First-principles data

Q: What does GGA-PBEsol give for tetragonal Fe-Co-Ni compound Fe2CoNi2 [No. 107] (remark: doubtful)?
A: The magnetic moment is 1.51 μB per atom.

Task: estimate the DFT-LDA result for monoclinic AgMoP2Se6 [No. 5].
Answer: magnetic moment 0.29 μB per atom

Q: What does GGA-PBE give for NiS [Fm-3m] (+4.5% uniaxial strain along [111], other dimensions held)?
A: The magnetic moment is 0.00 μB per atom.

Q: What does PBE+U give for orthorhombic strontium nickel oxide SrNi2O3 [No. 59]?
A: The magnetic moment is 0.00 μB per atom.

Task: estimate the GGA-PBEsol result for full-Heusler AlMnNi2 (+1.5% [001] uniaxial strain).
Answer: magnetic moment 1.02 μB per atom

Task: estimate the GGA-PBEsol result for tetragonal strontium magnesium titanium oxide Sr4MgTi3O10 [No. 139].
Answer: magnetic moment 0.04 μB per atom

Q: What does SCAN give for trigonal Yb-Cr-Mn-Bi compound YbCrMnBi2 [No. 156] ((0001) in-plane biaxial strain of +3%) (remark: 4f moments left out)?
A: The magnetic moment is 0.12 μB per atom.

Q: What does r²SCAN give for monoclinic silver manganese nickel oxide Ag4Mn3NiO8 [No. 12]?
A: The magnetic moment is 0.81 μB per atom.

Q: What does GGA-PBEsol give for CaMn2Se3 [P-3m1] (remark: not the ground state)?
A: The magnetic moment is 1.61 μB per atom.

Task: estimate the r2SCAN+rVV10 result for hexagonal palladium manganese silicide PdMnSi [No. 189] (at the lattice parameters of NbMnSi).
Answer: magnetic moment 1.02 μB per atom

Q: What does DFT-LDA give for cubic manganese iron nitride MnFe3N [No. 221] (-1% [110] uniaxial strain)?
A: The magnetic moment is 1.96 μB per atom.

Q: What does GGA-PBE give for tetragonal lanthanum cobalt boride LaCo4B4 [No. 86]?
A: The magnetic moment is 0.00 μB per atom.

Q: What does GGA-PBE give for monoclinic Ru-Rh-Co compound RuRhCo2 [No. 8] ((010) in-plane biaxial strain of -1%)?
A: The magnetic moment is 0.75 μB per atom.

Task: estimate the PBE+U result for tetragonal chromium manganese fluoride Cr2MnF12 [No. 122].
Answer: magnetic moment 0.47 μB per atom

Q: What does r²SCAN give for monoclinic lithium cobalt nickel oxide Li3Co2NiO6 [No. 12] ((001) in-plane biaxial strain of +1.6%) (remark: doubtful: the run may have ended in a false, metastable or unconverged electronic or spin state)?
A: The magnetic moment is 0.66 μB per atom.

Task: estimate the GGA-PBEsol result for L12 Fe3Ni [No. 221].
Answer: magnetic moment 2.03 μB per atom

Task: estimate the AM05 result for trigonal cobalt nickel oxide CoNi5O6 [No. 164] (+2.4% biaxial strain parallel to (0001), zero out-of-plane strain).
Answer: magnetic moment 0.08 μB per atom

Q: What does GGA-PBEsol give for orthorhombic Sr-Mn-Pt compound SrMnPt [No. 74] (remark: not the ground state)?
A: The magnetic moment is 1.24 μB per atom.

Task: estimate the GGA-PBEsol result for mcconnellite (CrCuO2) (10 GPa).
Answer: magnetic moment 0.75 μB per atom

Q: What does GGA-PBE give for orthorhombic yttrium nickel tin germanide Y3Ni4Sn2Ge2 [No. 71]?
A: The magnetic moment is 0.00 μB per atom.

Task: estimate the r²SCAN result for trigonal copper iron vanadium oxide Cu3Fe2VO6 [No. 164].
Answer: magnetic moment 0.00 μB per atom

Task: estimate the DFT-LDA result for rhombohedral strontium cadmium iridium oxide Sr3CdIrO6 [No. 167] ((0001) in-plane biaxial strain of -1.6%).
Answer: magnetic moment 0.05 μB per atom

Q: What does GGA-PBEsol give for rhombohedral lithium manganese tantalum oxide Li2MnTa3O8 [No. 160] (+2% [0001] uniaxial strain)?
A: The magnetic moment is 0.32 μB per atom.

Q: What does GGA-PBE give for Mn2SnSi [P-6m2]?
A: The magnetic moment is 0.92 μB per atom.

Q: What does GGA-PBE give for trigonal niobium tungsten chromium nitride NbW3CrN5 [No. 156] ((0001) in-plane biaxial strain of -1.5%)?
A: The magnetic moment is 0.06 μB per atom.

Q: What does GGA-PBEsol give for tetragonal Fe-Pt-Ni compound Fe2PtNi5 [No. 123] (-0.5% [001] uniaxial strain)?
A: The magnetic moment is 1.17 μB per atom.

Task: estimate the rev-vdW-DF2 result for tetragonal lead bismuth vanadium oxide Pb2BiVO6 [No. 123] (remark: not the ground state).
Answer: magnetic moment 0.10 μB per atom

Q: What does GGA-PBEsol give for tetragonal tin iron niobium oxide Sn2FeNbO6 [No. 123]?
A: The magnetic moment is 0.27 μB per atom.

Task: estimate the r²SCAN result for trigonal Pt-Ni compound PtNi2 [No. 164].
Answer: magnetic moment 0.60 μB per atom

Task: estimate the GGA-PBEsol result for NiPt [P-6m2].
Answer: magnetic moment 0.51 μB per atom
In experiments on NiPt (disordered, Fm-3m), the saturation moment per atom is 0.25 μB (disordered, vibrating sample magnetometer).

Q: What does GGA-PBEsol give for MnSb [P63/mmc] (at 7.5 GPa)?
A: The magnetic moment is 1.15 μB per atom.
When MnSb (P63/mmc) at ambient pressure is measured, the net moment is 1.8 μB/atom.

Q: What does GGA-PBEsol give for orthorhombic cesium gallium vanadium arsenide Cs4GaVAs4 [No. 23] ((010) in-plane biaxial strain of -3.6%)?
A: The magnetic moment is 0.00 μB per atom.